Computed values

Task: estimate the r²SCAN result for LuTmO$_3$ (#155).
Answer: volume per atom 14 Å³/atom

Task: estimate the r2SCAN+rVV10 result for PbCO$_3$ (#59).
Answer: volume per atom 12 Å³/atom
When PbCO3 (Pnma) is measured, the volume is 13.54 Å³/atom (diffraction).

Q: What does r²SCAN give for Ga$_2$InFe$_3$Mn$_6$ (#44)?
A: The volume per atom is 14 Å³/atom.

Q: What does PBE give for SnTl$_3$F$_5$ (#108)?
A: The volume per atom is 24 Å³/atom.

Q: What does PBE give for Co$_4$Fe$_3$As (#229)?
A: The volume per atom is 12 Å³/atom.

Q: What does r²SCAN give for CeIrB (P212121)?
A: The volume per atom is 17 Å³/atom.

Task: estimate the r2SCAN+rVV10 result for AuPbAgS$_2$ (#15).
Answer: volume per atom 24 Å³/atom

Task: estimate the PBE result for PtLaP (#194).
Answer: volume per atom 21 Å³/atom

Q: What does r2SCAN+U give for CoNbO4 (C2/m)?
A: The volume per atom is 12 Å³/atom.
Experiment gives it a volume of 11.76 Å³/atom (diffraction).

Q: What does r2SCAN+U+rVV10 give for Ac2MgO4 (I4/mmm)?
A: The volume per atom is 16 Å³/atom.

Task: estimate the r²SCAN result for Li$_2$O$_5$ (#31).
Answer: volume per atom 10 Å³/atom

Q: What does r2SCAN+rVV10 give for In$_2$AgKTe$_4$ (#82)?
A: The volume per atom is 35 Å³/atom.